DFT results

Q: What does DFT-PBEsol give for BaPbHf2O6 (P4/mmm)?
A: The atomic volume is 14 Å³/atom.

In experiments on NiSb (P63/mmc), the volume is 17.22 Å³/atom (diffraction).
Q: What does DFT (LDA) give for breithauptite (NiSb)?
A: The atomic volume is 16 Å³/atom.

Q: What does PET-OMAD-S+D3(BJ) (machine-learned potential) give for hexagonal Zr3Ge3N8 (No. 174)?
A: The atomic volume is 14 Å³/atom.

Q: What does PET-OMat-S (machine-learned potential) give for orthorhombic IrCuAl4 (No. 65)?
A: The atomic volume is 17 Å³/atom.

Task: estimate the DFT-PBE result for KLiH2Te2 (Pm) (+0.8% uniaxial strain along [001]).
Answer: atomic volume 29 Å³/atom

Q: What does PET-MAD-S 1.6 (machine-learned potential) give for rhombohedral Ta3V3GaGe (No. 146) (-0.75% isotropic strain within the (10-10) plane)?
A: The atomic volume is 15 Å³/atom.

Q: What does DFT-PBE give for NbZr2Al3N6 (P3m1)?
A: The atomic volume is 10 Å³/atom.

Q: What does PET-OMAD-S (machine-learned potential) give for rhombohedral In3B2N5 (No. 160)?
A: The atomic volume is 12 Å³/atom.

Q: What does PW91 give for rhombohedral K2Cd3Ga3 (No. 160)?
A: The atomic volume is 26 Å³/atom.

Experiment gives unstrained C (Fd-3m) a volume of 5.67 Å³/atom (303 K, diffraction).
Q: What does DFT-PBE give for diamond (C) (+0.75% isotropic strain within the (111) plane)?
A: The atomic volume is 6 Å³/atom.

Task: estimate the DFT-PBE result for tetragonal PbSrTi2O6 (No. 99).
Answer: atomic volume 13 Å³/atom

Task: estimate the MACE-MPA-0 (machine-learned potential) result for monoclinic LiSbTe2 (No. 5).
Answer: atomic volume 29 Å³/atom

Task: estimate the DFT-PBE result for orthorhombic RuAsP (No. 31) (under uniaxial strain of -0.75% in the [001] direction).
Answer: atomic volume 16 Å³/atom

Q: What does PET-MAD-S 1.6+D3(BJ) (machine-learned potential) give for rhombohedral Cs4BiTaCl12 (No. 166) (+1% isotropic strain within the (0001) plane)?
A: The atomic volume is 32 Å³/atom.

Q: What does DFT-PBE give for Cd4SbB3O10 (Cm)?
A: The atomic volume is 13 Å³/atom.

When Ni5Ga3 (Cmmm) is measured, the volume is 11.92 Å³/atom (diffraction).
Task: estimate the WC result for orthorhombic Ni5Ga3 (No. 65).
Answer: atomic volume 12 Å³/atom

As measured, unstrained Y2Pd2Pb (P4/mbm) has a volume of 21.95 Å³/atom (diffraction).
Task: estimate the PET-OMat-S (machine-learned potential) result for Y2Pd2Pb (P4/mbm) (-0.5% uniaxial strain along [001]).
Answer: atomic volume 23 Å³/atom

Task: estimate the rev-vdW-DF2 result for trigonal CdGeSb2Te5 (No. 156) (-1% isotropic strain within the (0001) plane).
Answer: atomic volume 30 Å³/atom

Q: What does DFT-PBEsol give for W3MoSi8 (P2/m)?
A: The atomic volume is 13 Å³/atom.

Q: What does PET-MAD-S 1.6 (machine-learned potential) give for hexagonal NiMoSi (No. 189) (3 GPa)?
A: The atomic volume is 13 Å³/atom.

Q: What does PET-OMat-S (machine-learned potential) give for monoclinic In3AlN3Sb (No. 6)?
A: The atomic volume is 18 Å³/atom.

Task: estimate the DFT-PBE result for Sc2InGaO6 (P1) (P1 order with 57% unlike pairs).
Answer: atomic volume 12 Å³/atom

Q: What does PET-OMAD-S+D3(BJ) (machine-learned potential) give for GaAlN2 (P3m1) (P3m1 order with 17% unlike pairs)?
A: The atomic volume is 11 Å³/atom.

Q: What does PET-MAD-S 1.6 (machine-learned potential) give for Pd2GeIn (C222) (at 5 GPa)?
A: The atomic volume is 17 Å³/atom.